DFT results

Experiment gives MgKF3 (Pm-3m) a volume of 12.70 Å³/atom (diffraction). When perovskite MgKF3 (Pm-3m) is calculated with PET-OMat-S (machine-learned potential), the atomic volume is 13.3 Å3/atom. When SnPbCs2I6 (P4/m) is calculated with PET-OMAD-S (machine-learned potential), the bulk modulus K is 16 GPa. We ran MACE-MPA-0 (machine-learned potential) on Cu7MgO8 (Pm) (remark: without LO-TO splitting) and found that its highest optical phonon frequency at Γ is 534 cm⁻¹. We ran r2SCAN+rVV10 on MoWSn2S8 (Pmm2) (-4.5% biaxial strain in the (100) plane) and found that its density of states within about 0.4 eV of the Fermi energy is 0.298 states/eV per atom. We ran DFT (PBEsol) on PtTiSi (Pnma) (-2% biaxial strain in the (010) plane) and found that its atomic volume is 14.2 Å3/atom. When MgSb2TiS6 (R3) is calculated with DFT (PBE), the theoretical band-gap energy is 0.74 eV. We ran PBE+SOC on an isolated sheet of In2SSeTe and found that its theoretical band-gap energy is 0.00 eV. We ran DFT (PBE) on Au3Co3Fe2 (P-4m2) (on the lattice of Fe2Co3Cu3) and found that its total magnetic moment per atom is 1.23 Bohr magnetons per atom. We ran hybrid DFT (HSE06) on ordered Cd0.5Zn0.5O (P3m1) (at 10 GPa) and found that its theoretical band-gap energy is 1.49 eV. We ran DFT (r2SCAN) on MoNb7N8 (Pmm2) (+0.8% biaxial strain in the (010) plane) and found that its maximum first-shell bond length around nitrogen is 2.238 angstrom and its relative change in the (010) interplanar spacing is -0.421 %. We ran DFT (LDA) on Ni3Pd2PtRu2 (Pmm2) and found that its theoretical band-gap energy is 0.00 eV. As measured, RuSrO3 (orthorhombic perovskite, Pnma) has a saturation moment per atom of 0.28 μB. We ran DFT (PBE) on RuSrO3 (P4/mmm) and found that its total magnetic moment per atom is 0.00 Bohr magnetons per atom. We ran PET-MAD-S 1.6 (machine-learned potential) on Cu3AsS3 (R3c) and found that its atomic volume is 18.0 Å3/atom. When TaWCrP3 (P3m1) is calculated with DFT (LDA), the theoretical density is 10.28 g cm⁻³, the mean nearest-neighbour distance is 2.383 angstrom, the lattice parameter a is 3.180 angstrom, the unit cell dimension c is 9.404 angstrom and the average distance from the Cr site to its 6 nearest neighbors is 2.307 angstrom. We ran DFT (PBEsol) on ordered Sn0.25Ge0.75O2 (P2) (-2% uniaxial strain along [001]) and found that its atomic volume is 9.8 Å3/atom. When an isolated sheet of ordered W0.5Mo0.5Se2 is calculated with DFT (PBEsol), the lattice parameter a is 3.269 angstrom, the b lattice parameter is 5.663 angstrom, the mean nearest-neighbour distance is 2.518 angstrom, the thickness d from the bottommost to the topmost atom is 3.338 angstrom, the min. Mo–1NN distance is 2.517 angstrom and the maximum first-shell bond length around molybdenum is 2.521 angstrom. We ran revTPSS on AgMo (Cmmm) (remark: doubtful: it includes the strain energy of another functional's geometry) and found that its ΔEf is 0.49 eV per atom. When Li2PdAg (Fm-3m) is calculated with DFT (LDA), the atomic volume is 12.9 Å3/atom. When PbZn (R-3m) is calculated with DFT (PBE), the density of states within about 0.2 eV of the Fermi energy is 0.440 states/eV per atom and the average Fermi velocity is 12.68 10⁵ m/s. We ran rev-vdW-DF2 on SrPbBr4 (P4/nmm) and found that its theoretical minimum direct band gap is 2.658 eV. We ran r2SCAN+D3(BJ) on Ga2In2Se3Te (P3m1) (-1.6% biaxial strain in the (0001) plane) and found that its atomic volume is 27.9 Å3/atom. When Ti2PbSr3O9 (P-3m1) is calculated with MACE-MPA-0 (machine-learned potential) (remark: without LO-TO splitting), the highest optical phonon frequency at Γ is 762 cm⁻¹. We ran WC on NiCo5Fe4 (P4/mmm) and found that its total magnetic moment per atom is 2.04 Bohr magnetons per atom. We ran DFT (PBE) on SnAg2Au (Fm-3m) (on the lattice of LiAg2Sn) and found that its density of states within about 0.2 eV of the Fermi energy is 0.273 states/eV per atom and its average Fermi velocity is 11.40 10⁵ m/s.